First-principles data

With r2SCAN, we obtain for NaMg2InSe4 [I-42m] a volume of 28.2 A^3/atom.
With PET-MAD-S 1.6 (machine-learned potential), we obtain for WC-type ruthenium monoboride (P = 6 GPa) a volume of 9.8 A^3/atom.
Calculations on Ca2ZnSb2 [C2/m] with r2SCAN yield a volume of 27.4 A^3/atom.
Calculations on Zr3Al4 [Immm] with PET-OMat-S (machine-learned potential) yield a volume of 19.1 A^3/atom.
With PET-OMat-S (machine-learned potential), we obtain for Nb8Ti [I4/mmm] a volume of 18.2 A^3/atom.
With PET-MAD-S 1.6+D3(BJ) (machine-learned potential), we obtain for RbH2I [Pmmn] a volume of 28.0 A^3/atom.
Calculations on PdS6Br2 [P-1] with r2SCAN+rVV10 yield a volume of 23.6 A^3/atom.
Calculations on BaAu3Si [P4/nmm] with r2SCAN+rVV10 yield a volume of 22.4 A^3/atom.
Calculations on PbNbNO2 [P4/mmm] (at 3 GPa) with r2SCAN yield a volume of 13.2 A^3/atom.
Calculations on Pb5SnS3Te3 [P3m1] with r2SCAN yield a volume of 30.2 A^3/atom.
With r2SCAN, we obtain for Zn3BN3 [P4/mmm] a volume of 10.4 A^3/atom.
Calculations on C4H8I4Sn [P-42_1c] (P = 3 GPa) with LDA yield a volume of 14.9 A^3/atom. Measurements on C4H8I4Sn (P-421c) at ambient pressure find a volume of 19.25 Å³/atom (298 K, diffraction).
Calculations on Nb4S6TeSe [Pm] with r2SCAN+D3(BJ) yield a volume of 20.6 A^3/atom.
Calculations on Nb3In [Pm-3n] with MS0 yield a volume of 18.5 A^3/atom. In the lab, Nb3In (Pm-3n) shows a volume of 18.64 Å³/atom (diffraction).
With SevenNet-l3i5 (machine-learned potential), we obtain for ScNi2 [Fd-3m] a volume of 13.7 A^3/atom. When ScNi2 (Fd-3m) is measured, the volume is 13.72 Å³/atom (diffraction).
With r2SCAN+D3(BJ), we obtain for ZrTeS2 [Pm] (+3% isotropic strain within the (001) plane) a volume of 24.9 A^3/atom.
Calculations on GeHfS2Te2 [P-3m1] with vdW-DF-C09 yield a volume of 23.2 A^3/atom.
Calculations on chalcopyrite zinc tin antimonide (-2% isotropic strain within the (110) plane) with HSEsol+SOC yield a volume of 29.8 A^3/atom.
With PET-OMat-S (machine-learned potential), we obtain for CaIn2Sb [P4/mmm] (P = 1.5 GPa) a volume of 26.6 A^3/atom.
With vdW-DF2, we obtain for Rb3CrO8 [I-42m] a volume of 16.8 A^3/atom.
With PBEsol, we obtain for LiBi2NbO6 [P2_1/c] a volume of 12.6 A^3/atom.
With r2SCAN, we obtain for Bi2WO6 [Aea2] (-4.5% biaxial strain in the (001) plane) a volume of 13.0 A^3/atom. Experiment gives unstrained Bi2WO6 (Pca21) a volume of 13.53 Å³/atom (296 K, diffraction).
With r2SCAN+D3(BJ), we obtain for C2N2S2Se [Pnma] a volume of 19.2 A^3/atom. Measurements on it find a volume of 20.37 Å³/atom (diffraction).
With MACE-MPA-0 (machine-learned potential), we obtain for LiZrPdTl [P-43m] a volume of 18.0 A^3/atom.